First-principles data

LiMnFeO₃ (space group C222₁, no. 20)
functional: hybrid DFT (HSE06)
calculated energy band gap: 2.92 eV

CaBe₄O₅ (space group C2, no. 5)
functional: r2SCANh
calculated energy band gap: 5.74 eV

SrSiI (space group P-3m1)
functional: optB86b-vdW
calculated energy band gap: 0.00 eV

Na₃P (sodium phosphide) (space group P6₃cm, no. 185)
functional: HSEsol
calculated energy band gap: 1.08 eV

POBrCl₄ (space group Cm, no. 8)
functional: optB86b-vdW
calculated energy band gap: 2.41 eV

NaCaBi (space group Pnma, no. 62)
functional: r2SCAN+rVV10
calculated energy band gap: 0.95 eV

ScSn₂NbO₆ (space group P-31c, no. 163)
functional: hybrid DFT (HSE06)
calculated energy band gap: 2.19 eV

Rb₂PdO₂ (space group Immm, no. 71)
functional: hybrid DFT (HSE06)
calculated energy band gap: 3.04 eV

CsCuI₃ (space group I4/mmm, no. 139)
functional: hybrid DFT (HSE06)
calculated energy band gap: 0.68 eV

Li₄TiO₄ (lithium orthotitanate) (space group Cmcm, no. 63)
functional: hybrid DFT (HSE06)
calculated energy band gap: 6.46 eV

KH₂PO₄ (potassium dihydrogen phosphate) (space group Fdd2, no. 43)
functional: DD-r2SCANH
calculated energy band gap: 10.37 eV
experiment: KH2PO4 (tetragonal paraelectric, I-42d): band gap 7.6 eV

Y₂RhAgBi₂ (space group I-42d, no. 122)
functional: r2SCAN+rVV10
calculated energy band gap: 0.00 eV

LaEuY₃N₅ (space group R3m, no. 160)
functional: DFT (r2SCAN)
calculated energy band gap: 0.00 eV

Ca₂Pt₂In (space group Immm, no. 71)
functional: DFT (r2SCAN)
calculated energy band gap: 0.00 eV

TlSbF₆ (thallium hexafluoroantimonate) (space group R-3m, no. 166)
functional: DFT (r2SCAN)
calculated energy band gap: 4.92 eV

AuGa₂ (space group Fm-3m, no. 225)
functional: DFT (r2SCAN)
calculated energy band gap: 0.00 eV
experiment: band gap 0 eV (CaF2 type, a metal, no gap)